DFT results

GGA-PBE run on CoAl [P213] finished: volume per atom = 12 Å³/atom
WC run on L11 PtCu [R-3m], at 12 GPa finished: volume per atom = 13 Å³/atom
LDA run on Al4GeO8 [C2/m] finished: volume per atom = 10 Å³/atom
GGA-PBEsol run on MnCr2S4 [C2/m], uniaxial [010] strain of +2.4% finished: volume per atom = 16 Å³/atom [measured: unstrained MnCr2S4 (Fd-3m): volume = 18.45 Å³/atom (diffraction)]
PET-OMat-S (machine-learned potential) run on Pt, 3 GPa finished: volume per atom = 15 Å³/atom [measured: Pt (Fm-3m) at ambient pressure: volume = 15.08 Å³/atom (diffraction)]
r²SCAN run on TaRuCN [P3m1] finished: volume per atom = 11 Å³/atom
RPBE+D3 run on CdZnSi2O6 [R3] finished: volume per atom = 10 Å³/atom
r²SCAN run on SnBiSbSe4 [R3m], uniaxial [0001] strain of -1% finished: volume per atom = 27 Å³/atom
LDA run on In5SbAs4 [R3m] finished: volume per atom = 29 Å³/atom
PET-OMat-S (machine-learned potential) run on TaWCo6 [P-6m2] finished: volume per atom = 12 Å³/atom
LDA run on Li2O [Pn-3m] finished: volume per atom = 11 Å³/atom [measured: Li2O (Fm-3m): volume = 8.18 Å³/atom (diffraction)]
SevenNet-0 (machine-learned potential) run on In2GaSb3 [Cc] finished: volume per atom = 34 Å³/atom